Calculated properties

Cu₂InAlO₄ in #164, neutral missing O atom (VO) (next to 3 Al and 1 Cu), 32-atom simulation cell, with respect to the elemental phases by DFT (PBEsol) (remark: doubtful: it includes the strain energy of another functional's geometry) → formation energy E_f 5.43 eV
AlBN₂, (112̄0) thin film, slab thickness of about 7 Å, indexed in the ordered cell, Al atoms nearest the surface replaced with In by r2SCAN meta-GGA → calculated band-gap energy 0.93 eV
face-centered cubic iridium, neutral C at an interstitial site (Cᵢ), 27-atom simulation cell, with respect to the elemental phases by DFT (PBE) (remark: doubtful: it includes the strain energy of another functional's geometry) → formation energy E_f 3.33 eV
Mn2Sb in P4/nmm by DFT (PBE) (remark: not the ground state) → N(E) within ~0.2 eV of EF 0.905 states/eV per atom, spin polarization near the Fermi level -7.90 %, highest spin magnetic moment among all atomic sites 2.845 μ_B [experiment: ordered moment = 3.87 μB (for Mn, the larger of two Mn sites' moments, by neutron diffraction)]
ScInN₂ in #123, (110) surface plane, 11.5 Å thick film by r2SCAN+SOC → electron affinity χ 3.66 eV
AuCuSn2 in P-3m1 by DFT (PBE) → lattice parameter along the a axis 4.315 Å, c 5.325 Å, density ρ 9.627 g/cc, ⟨dNN⟩ 2.719 Å, shortest interatomic distance d_min 2.663 Å [experiment: a = 4.26, c = 5.269 Å (single crystal, X-ray diffraction)]
WSSe, Bi substituting for Se (BiSe) in a sheet, Bi doping level: 14.3% by r2SCAN meta-GGA → net spin magnetic moment per cell 1 μ_B, highest spin magnetic moment among all atomic sites 0.144 μ_B
Au5Sb in R32, neutral Au vacancy (next to 10 Au and 2 Sb), 24-atom cell, Au-rich by PET-OMat-S (machine-learned potential) → formation energy E_f 0.23 eV
Hg₃Zn₅S₈ in #156, Tl substituting for Hg (TlHg) (site 3 of 3), 1 of 9 replaced by DFT (PBE) (remark: doubtful: the moment doesn't fit the electron count, so bands are partly filled on this k-mesh) → net spin magnetic moment per cell 0.879 μ_B, highest spin magnetic moment among all atomic sites 0.170 μ_B
Al₄AsSb₃ in #160, (112̄0) surface plane, 10.7 Å thick film by PBE+D3(BJ) → IP 4.92 eV
LaY₃Ta₂Nb₂O₁₆ in #5 by r2SCAN meta-GGA → mean atomic volume 12.7 Å^3/atom
Ti₂Nb₃CN₄ in #71, (010) surface plane, 4.3 Å thick film by SevenNet-0 (machine-learned potential) → surface energy per unit area 1.22 J m⁻²
MgPbSSe in R3m, (11-20) surface, 6.1 Å film by PBE0@PBE → electron affinity χ 3.26 eV
BaSrHf₂O₆ in #123 by HSE06@PBE → calculated band-gap energy 5.45 eV
A-lanthanum(III) oxide, (0001) surface plane, 6.0 Å thick film by DFT (PBEsol) → IP 5.63 eV
Hf₃S₅Se in #156, Cl substituting for S (ClS) (site 1 of 5), 1 of 20 replaced by PBE+D3(BJ) → substitution energy E_sub -0.02 eV
Pb₄Zr₂HfSnO₁₂ in #107 by SevenNet-0 (machine-learned potential) → ΔHf -2.24 eV per atom
TiPtSTe3 in Pm, sheet, 1 layer by r2SCAN+rVV10 (remark: doubtful: it includes the strain energy of another functional's geometry) → ΔHf -0.64 eV per atom
diamond cubic silicon, neutral interstitial Si (Siᵢ), 54-atom simulation cell, with respect to the elemental phases by DFT (PBEsol) (remark: doubtful) → formation energy E_f 2.97 eV
double perovskite cesium silver indium bromide in #225 by DFT (PBEsol) → lattice parameter along the a axis 10.91 Å, density ρ 4.944 g/cc, ⟨dNN⟩ 2.935 Å, average distance d_avg from Cs to the 12 nearest atoms 3.859 Å [experiment: a = 11 Å (cubic double perovskite, powder, XRD)]
Be₂YNbSi₂ in #164 by PET-OMat-S (machine-learned potential) → bulk modulus 128 GPa
SnGeSSe₃ in #8, 2D sheet, number of layers: 2 by PET-OMAD-S+D3(BJ) (machine-learned potential) → energy of cleavage 0.63 J m⁻²
tetragonal silicon disulfide in #122 by DFT (PBEsol) → mean atomic volume 21.5 Å^3/atom [experiment: volume = 21.34 Å³/atom (diffraction)]
LaY₃Al₄O₁₂ in #229 by MACE-MPA-0 (machine-learned potential) (remark: doubtful: the cell and its end members may not have kept one structure) → mixing enthalpy with respect to Pm3̄m LaAlO₃ and Pm3̄m YAlO₃ 2.579 meV per atom
LaNi2Si2 in Fmmm by DFT (PBEsol) → mean atomic volume 15.9 Å^3/atom
rutile-type silicon dioxide, (110) surface plane, 11.9 Å thick film by HSE06@PBE → electron affinity χ 3.36 eV [experiment: SiO2 (amorphous): electron affinity = 0.9 eV (298 K)]
Ge3SSeTe in P3m1, (11-20) surface, 4.0 Å film by PET-OMAD-S (machine-learned potential) → surface energy per unit area 0.24 J m⁻²
iron (Fe) in #225 by MACE-MPA-0 (machine-learned potential) → mean atomic volume 10.3 Å^3/atom [experiment: Fe (Im-3m): volume = 11.64 Å³/atom (10 K, diffraction)]
CuAuSn in #139, (001) surface plane, 19.2 Å thick film by PET-OMat-S (machine-learned potential) → surface energy per unit area 0.64 J m⁻²
InAl4GaN6 in Pm by DFT (PBE) → average distance d_avg from Ga to the 4 nearest atoms 1.982 Å, average distance d_avg from Al to the 4 nearest atoms 1.923 Å
niobium disulphide (NbS₂) in #164, 2D sheet, number of layers: 2 by PBE+D2 → N(E) within ~0.2 eV of EF 0.573 states/eV per atom
Zn4SSe2Te in P3m1, (11-20) surface, 6.1 Å film by DFT (PBEsol) → electron affinity χ 3.65 eV